DFT results

Crystal  Symmetry  Case  measured  Method  Remark  Result
CsCl-type GdCd  Pm-3m, cubic  -  -  PET-OMat-S (machine-learned potential)  -  volume 27.2 Å³/atom
trigonal TiMoS3Te  P3m1, trigonal  Fe substitutional on Ti (Fe_{Ti}), 1 out of 4  -  MACE-MPA-0 (machine-learned potential)  doubtful: it includes the strain energy of another functional's geometry  substitution energy 1.86 eV
orthorhombic In2GaSb2As  Imm2, orthorhombic  -  -  PBEsol  -  formation energy -0.11 eV/atom
monoclinic ordered Ta0.75Nb0.25NO  Cm, monoclinic  neutral N vacancy (V_{N}) (next to 2 Ta), 36-atom supercell, referenced to the pure elements  -  r²SCAN+D3(BJ)-ATM  doubtful: it includes the strain energy of another functional's geometry  formation energy 3.99 eV
D019 MoCo3  -  Ru substitutional on Co (Ru_{Co}), 1 out of 18  -  MACE-MPA-0 (machine-learned potential)  -  substitution energy 0.29 eV
spinel CdCr2S4  Fd-3m, cubic  -  volume 19.05 Å³/atom (diffraction)  PBE  -  volume 19.6 Å³/atom
trigonal TiTaC (11-20) surface  P3m1, trigonal  9.2 Å thick film  -  PBEsol  -  work function 3.46 eV
AuIn2  Fm-3m  -  band gap 0 eV (a metal, no gap)  LDA  -  calculated band gap 0.00 eV